First-principles data

formula	space group	case	functional	remark	result	experimental value
Hg2CdSeTe2	I-4m2	-	HSE06	-	calculated direct band gap 0.207 eV	-
Hf2TiTaSi4	Pmmm	P = 12 GPa	r2SCAN	-	near-Fermi-level density of states (DOS, window half-width ≈ 0.2 eV) 0.443 states/eV per atom	-
BaSrGe2O6	P4/mmm	-	PBE	-	mean atomic volume 12.3 A^3/atom	-
TaRuCoAl	P4mm	P = 6 GPa	r2SCAN	-	lowest ω_opt(Γ) (< 0 if imaginary) 151.0 1/cm	-
MgVAsO6	Cm	P = 4.5 GPa	r2SCAN	-	length of lattice vector a 9.072 Å; unit cell dimension b 3.512 Å; c lattice constant 6.408 Å; mass density 4.401 g/cm3; mean nearest-neighbour distance 1.751 Å; d_min(As–first shell) 1.695 Å	-
WIr3	Pm-3m	-	PBE	-	mean atomic volume 14.7 A^3/atom	WIr3 (P63/mmc): volume 14.35 Å³/atom (diffraction)
cubic BaSnO3	Pm-3m	initial space group: Pm-3m	PBEsol	-	E_form -2.31 eV per atom	-
ordered Ga0.2Al0.8P	Imm2	P = 1 GPa	GFN1-xTB (tight binding)	-	mean atomic volume 21.3 A^3/atom	-
Sb2S3	-	two-dimensional (2D) nanosheet, +2.4% uniaxial strain along the shortest lattice vector	LDA	-	calculated band gap 0.47 eV	-
TiTaCAl	R3m	on the lattice of TiTaCSi	LDA	-	near-Fermi-level density of states (DOS, window half-width ≈ 0.2 eV) 0.357 states/eV per atom; ⟨vF⟩ 3.633 10⁵ m/s	-
Sr3PbF8	Pm-3m	-	PBE0@PBE	-	calculated direct band gap 7.916 eV	-
Zr4In2BO	P-3m1	at 6 GPa	PBEsol	-	density of states at the Fermi energy 0.453 states/eV per atom	-
SnO	F-43m	-	rVV10	-	relative total energy (P4/nmm phase taken as zero) 435.8 meV atom⁻¹	-
ordered ZnSe0.5Te0.5	R3m	(0001) in-plane biaxial strain of +1%	LDA	without LO-TO splitting	highest optical phonon frequency at Γ 229 1/cm	-
HfNbCN	P4/mmm	(001) in-plane biaxial strain of +1%	PBE	-	near-Fermi-level density of states (DOS, window half-width ≈ 0.2 eV) 0.368 states/eV per atom; ⟨vF⟩ 7.712 10⁵ m/s; strain-induced change in total energy 4.445 meV atom⁻¹; average of the two in-plane principal stresses (tension taken as positive) 6.429 GPa	-
hcp Cd	-	P = 4 GPa	PBEsol	-	mean atomic volume 19.7 A^3/atom	Cd (P63/mmc) at ambient pressure: volume 21.59 Å³/atom (diffraction)
KAgAlF5	Pmmm	[001], [100] shear strain component = +2.25%	PBEsol	doubtful	harmonic average of the effective mass of holes over crystal directions 4.947 m_e	-
ZnSnO3	R3m	(0001) in-plane biaxial strain of +2.4%	rev-vdW-DF2	-	mean atomic volume 12.3 A^3/atom	-
Al4Se3S	-	sheet	PBE	-	E_vac − E_VBM 5.90 eV	-
Fe3Co4Pt	I4/mmm	-	LDA	-	near-Fermi-level density of states (DOS, window half-width ≈ 0.2 eV) 0.921 states/eV per atom; spin polarization near the Fermi level -34.00 %; maximum site-projected spin moment 2.701 μB	-
CsKMgSe2	P-4m2	P = 1.5 GPa	GLLB-SC	-	me* 0.43 m_e	-
ordered GaSe0.75S0.25	P3m1	-	PBEsol+D3(BJ)	-	calculated band gap 0.98 eV	-
NaLiSb2Se4	Pmm2	-	r2SCAN	doubtful	me* 0.06 m_e	-
Sn2FeTaO6	P4/mmm	-	WC	not the ground state; doubtful: it includes the strain energy of another functional's geometry	E_form -1.70 eV per atom	-
ZrO2	P42/nmc	-	HSE03	-	calculated direct band gap 5.531 eV	ZrO2 (tetragonal, P42/nmc): smallest direct gap 5.87 eV (film, nanostructure, 5 nm layers in Al2O3 nanolaminate, Al2O3 absorption subtracted, optical transmission and reflection)
GeBrI	-	two-dimensional (2D) nanosheet	HSE06@PBE	-	calculated band gap 3.07 eV	-
NbVO5	Pnma	-	MACE-MPA-0+D3(BJ) (machine-learned potential)	-	mean atomic volume 17.1 A^3/atom	-
MnZn2Te3	Cm	+0.8% uniaxial strain along [100]	PBE	-	magnetization M 0.00 Bohr magnetons per atom	-
Tl4PbTe3	I4/mcm	-	r2SCAN	-	calculated direct band gap 0.458 eV	band gap 0.19 eV (tetragonal, single crystal, ellipsometry / UV-vis diffuse reflectance)
K5AgS3	P-62m	+1.5% biaxial strain in the (0001) plane, other dimensions held	PBE	doubtful	harmonic average of the effective mass of holes over crystal directions 4.751 m_e	-
Fe4N	Pm-3m	moments aligned ferromagnetically	PBEsol	-	magnetization M 1.58 Bohr magnetons per atom	Fe4N (Pm-3m): saturation moment per atom 1.78 μB
Si3C	R3m	-	PBE	-	length of lattice vector a 3.407 Å; c lattice constant 17.71 Å; mass density 2.694 g/cm3; mean nearest-neighbour distance 2.031 Å; d_min(Si–first shell) 1.919 Å; maximum first-shell Si–neighbour separation r_max 2.351 Å	-